Computed values

[r2SCAN+U+rVV10] α-Cr2O3: cell volume per atom = 9.6 Å³/atom; vs experimental value: volume = 9.64 Å³/atom (diffraction)